First-principles data

the chalcopyrite BeSiSb2(211) surface was studied in r2SCAN+rVV10 (remark: may be polar), where its γ_surf equals 1.01 J/m^2.

Ta4MnSi3 (space group I4/mcm) was studied in DFT (r2SCAN), where its ρ equals 11.86 g/cm^3, its formation energy with respect to competing phases equals 19 meV/atom, its E_coh equals 6.74 eV per atom and its Fermi-level density of states equals 0.31 per eV per atom.

Within DFT (r2SCAN), AlGeP (space group P3m1) is found to have a ρ of 3.38 g/cm^3, a formation energy with respect to competing phases of 63 meV/atom and an E_coh of 4.06 eV per atom.

Within DFT (r2SCAN), calcium iridate (space group Pbam) is found to have a ΔHf of -1.79 eV per atom.

Within DFT (r2SCAN), Mg2HfTiN4 (space group I-4m2) is found to have a ΔHf of -1.58 eV per atom.

Within DFT (r2SCAN), chernovite-(Y) (yttrium orthoarsenate) is found to have a volume of 13.1 Å³ per atom. Measurements on it find a volume of 12.40 Å³/atom (diffraction).

Within DFT (r2SCAN), MgPt2O4(OH)2 (space group P63/m) is found to have a net magnetization of 0.00 Bohr magnetons per atom.

Within DFT (r2SCAN), GdAg7ZnSn3Te4Se8 (space group P1) (remark: the magnetic order is undecided) is found to have a net magnetization of 0.29 Bohr magnetons per atom.

LiMgGaO3 (space group Cmc21) was studied in r2SCAN+rVV10, averaged at 300 K, where its average effective mass of holes equals 2.26 m0.

Within DFT (r2SCAN), LiAl2TaW2N6 (space group Cmcm) is found to have a bulk modulus of 301 GPa.

Within r2SCAN+rVV10, the TlScTe2(0001) surface (space group R-3m) is found to have a VBM depth below vacuum of 3.58 eV.

the La3SnN(110) surface (space group Pm-3m) was studied in DFT (r2SCAN), where its γ_surf equals 0.91 J/m^2.

the TiIr4Zn3(110) surface (space group Im-3m) was studied in DFT (r2SCAN), where its γ_surf equals 2.22 J/m^2.

the CaPdGe3(210) surface (space group Pm-3n) was studied in DFT (r2SCAN), where its γ_surf equals 0.69 J/m^2.

the Al2Cr2Te5(0001) surface (space group P63/mmc) was studied in r2SCAN+rVV10, where its γ_surf equals 0.12 J/m^2.

Na2V2As2O (space group I4/mmm) (face: (0 0 1)) was studied in DFT (r2SCAN), where its Wulff-averaged surface energy equals 0.51 J/m^2, its proportion of the equilibrium particle surface occupied by the dominant facet type equals 60 %, its equilibrium morphology flatness equals 2.98, its equilibrium crystal shape (ECS) elongation equals 1, its Wulff crystal sphericity equals 0.76 and its nanoparticle formation energy (size 5 nm) equals -1.059 eV per atom.

Within DFT (r2SCAN), Li2Ba2SrCaSi2N6 (space group Cc) is found to have a ρ of 4.22 g/cm^3, a formation energy with respect to competing phases of 44 meV/atom and an E_coh of 4.59 eV per atom.

thallous tungstate (space group P-1) was studied in r2SCAN+U, where its ΔHf equals -1.71 eV per atom. Measurements on Tl2WO4 (phase not stated) find a formation enthalpy of -1159 kJ/mol (298 K).

GaWO4F (space group C2/c) was studied in DFT (r2SCAN), where its volume equals 14.0 Å³ per atom.

BaZn3(NH2)3ClF4 (space group P1) was studied in DFT (r2SCAN), where its bulk modulus equals 18 GPa.

Al7C3N3 (space group P63mc) was studied in DFT (r2SCAN), where its ρ equals 3.09 g/cm^3 and its E_coh equals 5.60 eV per atom. As measured, it has a density of 3.046 g/cm³.

Within G0W0 with spin-orbit coupling, Ca3GeSe2S2 (space group Cc) is found to have a calculated bandgap energy of 2.02 eV.

Within DFT (r2SCAN), the (010) surface of TiV47Ga15BC16 (space group P1) is found to have a γ_surf of 2.53 J/m^2.

Within DFT (r2SCAN), Yb2Al47B98 (space group P6/m) is found to have a net magnetization of 0.00 Bohr magnetons per atom.

Within the study of a defect (r2SCAN, along one configuration coordinate), a substitutional Cd impurity at the In site in calcium indium sulfide (space group Cccm) is found to have a defect luminescence FWHM at 300 K of 0.42 eV and a defect Huang-Rhys factor S of 27.4.

Within r2SCAN+rVV10, SrLaMnAlO6 (space group P4/nmm) is found to have a ρ of 6.19 g/cm^3, a formation energy with respect to competing phases of -7 meV/atom and an E_coh of 6.25 eV per atom.

Within r2SCAN+U, Ni7Al2O10 (space group Pmma) is found to have a ρ of 5.93 g/cm^3 and a formation energy with respect to competing phases of 28 meV/atom.

Within DFT (r2SCAN), CsNb8O14 (space group C2/m) is found to have a net magnetization of 0.00 Bohr magnetons per atom.

Within r2SCAN+rVV10, Ba5Sb2O2 (space group P4/mmm) is found to have a calculated minimum direct band gap of 0.59 eV.

Within G₀W₀@r2SCAN, K3Mg2SbO6 (space group C2/m) is found to have a calculated G0W0 band gap of 6.16 eV.

Within r2SCAN+U, Cu3Ni16O19 (space group R3) is found to have a volume of 9.2 Å³ per atom.

Within DD-RSH-CAM with spin-orbit coupling, HgZnTe2 (space group I-42d) is found to have a calculated bandgap energy of 1.04 eV.